DFT results

crystal; symmetry; case; functional; remark; result; experiment
orthorhombic LiKO (001); Cmce; 12.8-Å-thick slab; HSEsol; -; computed minimum direct band gap 3.280 eV; -
monoclinic InSb3S6; P21/m; sheet, N = 2 layers; HISS+SOC; doubtful: the cells may differ in a second way, such as a distortion that only some of them made, so their differences needn't come from the stated change; computed minimum direct band gap 1.937 eV; -
monoclinic Al2S2Se; C2/m; sheet, N = 4 layers; HSE06+D3; -; "computed minimum direct band gap 3.210 eV; harmonic mean of the directional hole effective masses 0.407 m_0"; -
Sc2TiO5; Cmcm; (001) surface, 10.0 Å film; HSE03; -; computed minimum direct band gap 5.195 eV; -
AgCd2GaSe4; Cm; (010) surface, 6.3 Å film; HSE; -; computed minimum direct band gap 2.224 eV; bulk AgCd2GaSe4 (Pmn21): band gap = 1.7 eV (293 K, optical absorption edge)
ZrPt4S5Se5; Cm; sheet, 1 layer; SCAN+rVV10; -; computed minimum direct band gap 1.315 eV; -
orthorhombic perovskite ScYO3; -; -; HSE; -; computed minimum direct band gap 6.373 eV; -
Nb4GeSe8; F-43m; (001) surface, 5.2 Å film; HSE12; -; computed minimum direct band gap 0.580 eV; -
hexagonal ordered LiBaP0.5Sb0.5 (11-20); P-6m2; 4.7-Å-thick slab; r²SCAN; -; computed minimum direct band gap 1.023 eV; -
Ca2RuH6; Fm-3m; (111) surface, 4.1 Å film; r²SCAN; -; computed minimum direct band gap 3.008 eV; -
orthorhombic ordered K0.6Na0.4I (100); Immm; 9.5-Å-thick slab; HSE; -; computed minimum direct band gap 4.284 eV; -
tetragonal ordered GaP0.5Sb0.5 (110); I-42d; 16.3-Å-thick slab; PBEsol+D3(BJ); doubtful: the result may owe much to the strain of another method's geometry; computed minimum direct band gap 1.055 eV; -